compound & space group & case & method & volume [Å³/atom] & observed \\
\hline
Re$_{3}$S$_{2}$SeTe$_{3}$ & Cm & at 6 GPa & r²SCAN+D3(BJ) & 19.7 & - \\
FrCsPb2F6 & Fm-3m & -0.8% biaxial strain in the (111) plane & r²SCAN & 22.6 & - \\
Pd$_{2}$CuSn intermetallic & I4/mmm & -1.5% biaxial strain in the (010) plane & GGA-PBEsol & 14.9 & - \\
HfRuCoGa & F-43m & - & r²SCAN & 14.3 & - \\
ZnCu3O4 & Pm-3m & - & rVV10 & 9.9 & - \\
ScNbGa intermetallic & P4/nmm & - & MACE-MPA-0 (machine-learned potential) & 19.7 & - \\
B$_{7}$N$_{4}$As$_{3}$ & I$\bar{4}$m2 & - & GFN1-xTB (tight binding) & 8.8 & - \\
LaCl2I & R-3m & - & r²SCAN+D3(BJ) & 30.9 & - \\
Ti$_{5}$MoCo$_{4}$ intermetallic & P4/mmm & +1.5% biaxial strain in the (110) plane & MACE-MPA-0 (machine-learned potential) & 13.9 & - \\
Heusler GaMnCo$_{2}$ & Fm$\bar{3}$m & +1.5% uniaxial strain along [111] & GGA-PBEsol & 11.3 & - \\
HfTi3N4Br4 & Pm & - & HSE06+D3(BJ) & 16.0 & - \\
CsNa$_{2}$Bi intermetallic & Pmmn & at 1.5 GPa & HSE & 32.1 & - \\
NbO & Pm-3m & -1% uniaxial strain along [111] & LDA & 12.0 & unstrained NbO (Pm-3m): volume 12.44 Å³/atom (diffraction) \\
Al$_{3}$B$_{2}$As$_{5}$ & Imm2 & +3% biaxial strain in the (100) plane & r²SCAN & 19.9 & - \\
gamma-indium sulphide & - & - & LDA & 21.5 & In2S3 (R-3c): volume 21.83 Å³/atom (diffraction) \\
silver titanium telluride Ag$_{4}$TiTe$_{4}$ & I$\bar{4}$2m & - & HSE & 29.9 & - \\